First-principles data

HfZrO4 (space group Pc), (010) slab, 15.1 Å thin film; HSE06@PBE; calculated energy gap 5.31 eV
alpha-Ge, (111) slab, H-terminated 9.9 Å slab; GGA-PBEsol; calculated energy gap 0.45 eV
MoSeTe (space group P6_3mc), sheet, 3L; HSEsol; calculated energy gap 0.50 eV
Ir2PtNiSi4 (space group Pm); r²SCAN; calculated energy gap 0.00 eV
AgMg3 (space group P6_3/mmc), (0001) slab, 12.2 Å thin film; GGA-PBE; calculated energy gap 0.00 eV [measured: bulk AgMg3 (phase not stated): band gap = 0 eV (metallic, no gap)]
ZrRuNiSi2 (space group I-4m2), (100) slab, 3.8 Å thin film; r2SCAN+rVV10; calculated energy gap 0.00 eV
BaAlBTiO6 (space group R3); GGA-PBE; calculated energy gap 3.77 eV
Pb2TeS (space group P4/mmm); r²SCAN; calculated energy gap 0.32 eV
cubic Ag2O (space group Pn-3m), (111) slab, 13.6 Å thin film; PBE+D3(BJ); calculated energy gap 0.26 eV [measured: bulk Ag2O (Pn-3m): band gap = 1.4 eV (direct, approximate)]
KScBr4 (space group Cmmm), (010) slab, 10.6 Å thin film; HSE; calculated energy gap 3.90 eV
BaSnO2 (space group P21/c), (010) surface, 16.4 Å film; HSE06@PBE; calculated energy gap 2.56 eV
GeSiO4 (space group P2_1/c), (010) slab, 6.6 Å thin film; HSE06@PBE; calculated energy gap 4.63 eV
L10 MgIn, (110) slab, 9.3 Å thin film; GGA-PBE; calculated energy gap 0.00 eV
ScLuO3 (space group C2/m), (001) surface, 5.9 Å film; PW91; calculated energy gap 3.74 eV
HfO2, (101) film, approx. thickness 9 Å, S instead of the outermost O; GGA-PBEsol; calculated energy gap 2.30 eV
TiO2(B), (001) slab, 18.8 Å thin film; GGA-PBEsol; calculated energy gap 2.51 eV [measured: TiO2 (TiO2 (B), C2/m): band gap = 3.0 eV (n-type)]
SnGe2C3 (space group Imm2), (010) slab, H-terminated 10.0 Å slab; r²SCAN; calculated energy gap 2.20 eV
zinc-blende AlAs (space group F-43m); GGA-PBEsol; calculated energy gap 1.39 eV [measured: band gap = 2.16 eV (approximate)]
AlTaO4 (space group C2/m), (001) surface, 12.4 Å film; PBE0@PBE; calculated energy gap 6.45 eV
AlIn3BP5 (space group Cm); HSE06@PBE; calculated energy gap 1.16 eV
MgCdSe2 (space group I-42d), (110) surface, 17.0 Å film; GGA-PBE; calculated energy gap 1.84 eV
TiS3 (space group P2_1/m), sheet, 2L; rev-vdW-DF2; calculated energy gap 0.29 eV [measured: bulk TiS3 (P21/m): band gap = 0.9 eV (77 K, photocurrent spectroscopy)]
Bi6Te6Se2S, sheet; HSE; calculated energy gap 1.46 eV
RbNaTe (space group F-43m); HSE; calculated energy gap 2.74 eV
InGaSe2 (space group R3m); revTPSS; calculated energy gap 0.45 eV
In5GaAl2P8 (space group Fmm2); HSE06@PBE; calculated energy gap 2.08 eV
marcasite-type RuTe2, (100) slab, 10.7 Å thin film; rev-vdW-DF2; calculated energy gap 0.00 eV [measured: bulk RuTe2 (phase not stated): band gap = 0.25 eV]
Hf3SeS5 (space group P31m); HSE; calculated energy gap 1.50 eV [measured: Hf3SeS5 (alloy, P-3m1): band gap = 1.73 eV (300 K, optical absorption edge)]
rock-salt KCl, (110) slab, 13.5 Å thin film; SCAN; calculated energy gap 5.06 eV [measured: bulk KCl (NaCl structure, Fm-3m): band gap = 8.5 eV (approximate value)]
V2CrFe (space group P4/mmm), (110) slab, 8.1 Å thin film; GGA-PBE (remark: doubtful); calculated energy gap 0.00 eV
SrMgSeTe (space group R3m), (11-20) slab, 8.7 Å thin film; HSE; calculated energy gap 2.59 eV
Bi2O2Se (space group Fmmm); GW (G0W0@PBE); calculated energy gap 0.97 eV